Simulation summary

Task: estimate the HSE06+D3 result for β-gallium monoselenide (ε_[1-100] = -1.5%, uniaxial).
Answer: cell volume per atom 24.9 Å3/atom
In experiments on unstrained GaSe (P63/mmc), the volume is 24.24 Å³/atom (diffraction).

Q: What does BEEF-vdW give for AgIn2 in Fm-3m?
A: The cell volume per atom is 26.7 Å3/atom.
As measured, AgIn2 (I4/mcm) has a volume of 22.17 Å³/atom (diffraction).

Task: estimate the LDA result for Hf2WAl3 intermetallic in R-3m.
Answer: cell volume per atom 16.8 Å3/atom

Task: estimate the PBEsol result for Zr2TaN3 in Immm.
Answer: K0 297 GPa

Q: What does HSE03 give for γ-molybdenum monocarbide (remark: without LO-TO splitting)?
A: The maximum zone-center phonon frequency (no LO-TO splitting) is 623 1/cm.

Task: estimate the PBEsol result for zinc-blende InP in F-43m (+1.2% shear strain between [110] and [001]).
Answer: frequency of the lowest Γ-point optical mode (negative values denote imaginary frequencies) 295.3 1/cm, isotropic average of the lattice thermal conductivity tensor at 300 K 61.83 W/mK and Tr(κL)/3 at 300 K with zero isotopic mass variance 62.46 W/mK
In experiments on unstrained InP (F-43m), the thermal conductivity is 68 W/(m K) (300 K, handbook value).

Task: estimate the PET-OMat-S (machine-learned potential) result for Sn2CdTe2Se in C2 (remark: without LO-TO splitting).
Answer: maximum zone-center phonon frequency (no LO-TO splitting) 125 1/cm

Task: estimate the PBEsol result for Zr2AuZn intermetallic in I4/mmm.
Answer: K0 125 GPa

Task: estimate the PBEsol result for Mg4PbTe3Se2 in C2/m.
Answer: formation energy from the elements -0.85 eV per atom

Task: estimate the r2SCAN result for BeLi2SiSe4 in I-4 (remark: without LO-TO splitting).
Answer: maximum zone-center phonon frequency (no LO-TO splitting) 480 1/cm

Q: What does QSGW give for sodium lithium tin fluoride (NaLiSnF6) in P312?
A: The theoretical lowest direct bandgap is 11.90 eV.

Q: What does r2SCAN give for cadmium lanthanum oxide (CdLa3O) in Pm-3m (remark: doubtful)?
A: The electronic DOS in a window of about ±0.2 eV centered on the Fermi energy is 0.619 states/eV per atom.

Q: What does r2SCAN give for ordered Cd0.6Zn0.4Te in R3m (ε_[11-20] = +1.5%, uniaxial)?
A: The strain energy is 1.036 meV per atom and the uniaxial tensile stress (negative in compression) is 0.678 GPa.

Task: estimate the r2SCAN result for Ti2Mo2Pt intermetallic in I4/mmm.
Answer: phonon-limited basal-plane resistivity at 300 K 17.91 micro-ohm cm, ρph(300 K) along c 31.77 micro-ohm cm, electron-phonon interaction constant lambda 0.414 and electron mean free path at 300 K 7.924 nm

Task: estimate the rVV10 result for Ti3ZrS7Se in P3m1 (in the ZrSn3S7Se lattice) (remark: without LO-TO splitting).
Answer: maximum zone-center phonon frequency (no LO-TO splitting) 312 1/cm

Task: estimate the PBEsol result for beryllium cadmium zinc selenide (BeCdZn2Se4) in Cm.
Answer: polycrystalline shear wave velocity 2.265 km/s and Debye temperature ΘD from the average sound velocity 268.4 K